According to LDA, PbB2ZrO6 [R-3, No. 148] (pressure: 8 GPa) has a volume of 11 Å³/atom.

According to r2SCAN-L, ordered Sn0.875Si0.125 [Cm, No. 8] (remark: doubtful: it includes the strain energy of another functional's geometry) has a formation energy of 0.1 eV/atom.

At the r2SCAN+rVV10 level, C4H9PO4S [Pc, No. 7] (+2% axial strain in the [001] direction) shows a hole mass (harmonic mean over directions) of 1.815 m_e.

At the PBEsol level, KCuC2N2 [R-3m, No. 166] shows a static dielectric constant of 4.

According to LDA, TaSiP [P4/nmm, No. 129] has a volume of 15 Å³/atom.

At the HLE17 level, AgRu2Al3In [Amm2, No. 38] shows a density of states within about 0.4 eV of the Fermi level of 0.401 states/eV per atom.

According to PBEsol, LaIr2Ga2 [P4/nmm, No. 129] has a computed band gap of 0.0 eV.

According to PBEsol, Ca2MgCo2 [Immm, No. 71] has a longitudinal speed of sound in a polycrystal of 4.792 km/s, a transverse speed of sound in a polycrystal of 2.444 km/s and an elastic Debye temperature of 301.0 K.

At the r2SCAN level, HfPd6Ag [Cmmm, No. 65] (ordered, space group Cmmm) shows a volume of 16 Å³/atom.

At the OFR2 level, SrPtAl2 [P2_1/m, No. 11] (using the SrFeAl2 cell parameters) shows a density of states within about 0.4 eV of the Fermi level of 0.467 states/eV per atom.

At the HSE06 level, MoO2 [C2/m, No. 12] shows a computed band gap of 0.0 eV.

At the LDA level, C4F6 [R-3m, No. 166] (pressure: 4.5 GPa) shows a mean electron effective mass of 2.74 m_e.

At the HISS level, Ba3C [Cmme] shows a computed band gap of 0.0 eV.

According to PET-OMat-S (machine-learned potential), Cu2GeS3 [Imm2, No. 44] (ε_biax = +0.5% in the (001) plane) has a volume of 19 Å³/atom.

At the HSE06+D3 level, FeNb2S6 [Cm, No. 8] (+1.6% axial strain in the [010] direction) shows a lattice constant a of 5.496 Å, a lattice constant b of 9.732 Å, a lattice constant c of 6.411 Å, a density of 4.389 g/cm³, a mean distance to the nearest neighbour of 2.327 Å and a shortest distance from Fe to its first shell of neighbours of 2.293 Å.

According to SevenNet-l3i5+D3(BJ) (machine-learned potential), C4H16Cl4FeN2 [P2_1/c, No. 14] has a volume of 11 Å³/atom. In the lab, it shows a volume of 11.92 Å³/atom (173 K, diffraction).